{"compound": "HfZrTiSiO8", "space_group": "I-4m2", "system": "+2% equibiaxial strain in (110), other strain components zero", "method": "r2SCAN", "theoretical VBM–CBM gap [eV]": 4.0}
{"compound": "Hf2Sn3O10 (hafnium tin oxide)", "space_group": "Cmmm", "method": "HSE06", "theoretical VBM–CBM gap [eV]": 3.9}
{"compound": "Fe-Ir-Pt-Ni compound FeIrPtNi", "space_group": "P2/m", "system": "in the FeCoPtNi lattice", "method": "PBEsol", "mean density of states in a window of roughly ±0.2 eV centred on E_F [states/eV per atom]": 1.092, "mean Fermi velocity ⟨v_F⟩ [10⁵ m/s]": 3.491, "spin polarization around the Fermi energy [%]": -21.22, "largest local magnetic moment (spin contribution) [μB]": 2.532}
{"compound": "Sr4Te3Se", "space_group": "Pm-3m", "system": "in the Ca4Te3Se lattice", "method": "SevenNet-0 (machine-learned potential)", "bulk elastic modulus [GPa]": 72}
{"compound": "GeSb2Se2Te2", "space_group": "Imm2", "system": "at a pressure of 2 GPa", "method": "r2SCAN", "longest Se–X distance (X = first-shell neighbor) [Å]": 3.013, "relative change in volume ΔV/V_0 [%]": -5.016}
{"compound": "GaAlP2 (gallium aluminum phosphide)", "space_group": "R3m", "method": "GFN1-xTB (tight binding)", "cell volume per atom [Å³/atom]": 22}
{"compound": "Li2CrF6", "space_group": "P42/mnm", "system": "+1% uniaxial strain along [001], other dimensions held", "method": "PBEsol", "largest local magnetic moment (spin contribution) [μB]": 1.919, "energy difference ΔE with respect to the unstrained lattice [meV atom⁻¹]": -0.005, "σ_uniaxial (tensile > 0) [GPa]": 1.005}
{"compound": "Co-Pt-Al compound Co3Pt3Al2", "space_group": "Fmmm", "system": "treated as non-magnetic", "method": "PBEsol", "cell volume per atom [Å³/atom]": 13}
{"compound": "InTlAlAs3", "space_group": "Cm", "method": "PBEsol", "cell volume per atom [Å³/atom]": 27}
{"compound": "HfTiMo2N4", "space_group": "Pmm2", "method": "r2SCAN", "theoretical VBM–CBM gap [eV]": 0.0}
{"compound": "CoF2 (cobalt fluoride)", "space_group": "P4_2/mnm", "method": "HSE03", "largest local magnetic moment (spin contribution) [μB]": 2.787, "experiment": "ordered moment = 2.57 μB (for Co, at a low temperature)"}
{"compound": "NbW2MoS8", "space_group": "P3m1", "method": "GFN1-xTB (tight binding)", "cell volume per atom [Å³/atom]": 17}